[MACE-MPA-0+D3(BJ) (machine-learned potential)] SrBi2O4 in C2/m: energy of formation = -1.94 eV/atom
[r²SCAN-L] Ba2CuSi2O7 in P-421m (remark: doubtful: it includes the strain energy of another functional's geometry): energy of formation = -2.70 eV/atom
[PET-MAD-S 1.6 (machine-learned potential)] Y4TeSSe4 in Cm: energy of formation = -2.16 eV/atom
[DFT (LDA)] YNiAu in P21/c (remark: doubtful: it includes the strain energy of another functional's geometry): energy of formation = -0.61 eV/atom
[optB86b-vdW] TiRu2Ni2Al3 in Amm2 (remark: doubtful: it includes the strain energy of another functional's geometry): energy of formation = -0.68 eV/atom
[SevenNet-0 (machine-learned potential)] L10 AuCu: energy of formation = -0.05 eV/atom; vs experimental value: formation enthalpy -18 kJ/mol (at 320 K, by liquid tin solution calorimetry)
[vdW-DF-cx] La2IrAg in R-3m: energy of formation = -0.37 eV/atom
[hybrid DFT (HSE06)] CuAgHgSiS4 in Pc: energy of formation = -0.47 eV/atom
[r²SCAN-L] Na2PdH6 in Fm-3m (remark: doubtful: it includes the strain energy of another functional's geometry): energy of formation = -0.23 eV/atom
[DFT (r2SCAN)] W6P5N in P-62m: energy of formation = -0.26 eV/atom
[PET-MAD-S 1.6 (machine-learned potential)] Ag6BiSbS4Se4 in P1: energy of formation = -0.13 eV/atom
[DFT-PBEsol] Pt7Sn3 in C2/m: energy of formation = -0.37 eV/atom